With DFT-PBE, we obtain for NbCo2Ga (P4/mmm) an average volume per atom of 13.0 Å³/atom. Measurements on NbCo2Ga (Fm-3m) find a volume of 13.17 Å³/atom (diffraction).
Calculations on zincblende cadmium telluride (under uniaxial strain of -1.5% in the [111] direction) with Stillinger-Weber (force field) yield an average volume per atom of 34.2 Å³/atom. Measurements on unstrained CdTe (F-43m) find a volume of 34.01 Å³/atom (diffraction).
Calculations on SnSi2O6 (C222) with PET-OMat-S (machine-learned potential) yield an average volume per atom of 16.5 Å³/atom.
Calculations on La2BiAl3O9 (P-3m1) with DFT-PBE yield an average volume per atom of 11.0 Å³/atom.